Simulation summary

1. LaAuSi (space group P$\bar{6}$m2, #187), (11$\bar{2}$0) facet, slab thickness = 4.3 Å: DFT (r2SCAN) density of states N(E) averaged over approximately E$_F$ ± 0.2 eV 0.662 states/eV per atom
2. Ca4AuAg2In (space group R-3m), Pt substituting for Au, 1 in 4: DFT (PBEsol) density of states N(E) averaged over approximately E$_F$ ± 0.4 eV 0.589 states/eV per atom
3. Ac2MnNiO6 (space group C2/m), neutral Ni vacancy, 40-atom cell: DFT (r2SCAN) (remark: doubtful) computed largest eigenvalue gap in the neighborhood of the Fermi level 0.486 eV
4. LaIn2ScO6 (space group P1): SevenNet-l3i5 (machine-learned potential) ΔE$_f$ -2.5 eV per atom
5. LaScO3 (space group P-6m2): DFT (r2SCAN) hole conductivity effective mass (directional harmonic mean) 1.549 m₀
6. Sc$_5$SnTe$_5$ (space group C2/m, #12): r2SCAN+SOC density of states N(E) averaged over approximately E$_F$ ± 0.4 eV 0.309 states/eV per atom
7. Sc$_{10}$In$_3$Sb$_3$ (space group P$\bar{6}$2m, #189), Ti atom occupying a Sc lattice site (Ti$_{\mathrm{Sc}}$) (next to 3 In, 3 Sb and 2 Sc), 1-in-20 replacement: HISS density of states N(E) averaged over approximately E$_F$ ± 0.4 eV 0.400 states/eV per atom, spin polarization near the Fermi level 6.76 %, net μ$_{spin}$ per cell 4.521 μB, largest local magnetic moment (spin contribution) 1.555 μB
8. MgIn$_3$Sn$_2$ (space group Cmmm, #65), (010) facet, slab thickness = 7.1 Å: HISS (remark: doubtful) density of states N(E) averaged over approximately E$_F$ ± 0.2 eV 0.472 states/eV per atom
9. CdZn5O6 (space group Pm), Al substituting for Zn (site 4 of 5), 1 in 10: DFT (PBEsol) energy of substitution -3.3 eV
10. Mn$_2$FeB$_2$ (space group P4/mbm, #127): DFT (PBEsol) density of states N(E) averaged over approximately E$_F$ ± 0.4 eV 0.826 states/eV per atom, spin polarization near the Fermi level 13.73 %, largest local magnetic moment (spin contribution) 1.533 μB
11. Zn$_5$SeTe$_4$ (space group Cm, #8): Stillinger-Weber (force field) lowest q = 0 optical phonon frequency ν$_{opt}$ (minus sign if imaginary) 66.90 cm⁻¹
12. Ag$_2$GeS$_3$ (space group Imm2, #44), (100) facet, slab thickness = 7.6 Å: hybrid DFT (HSE06) computed VBM–CBM gap 2.4 eV [experiment: bulk Ag2GeS3 (Cmc21): band gap 1.98 eV (optical absorption edge)]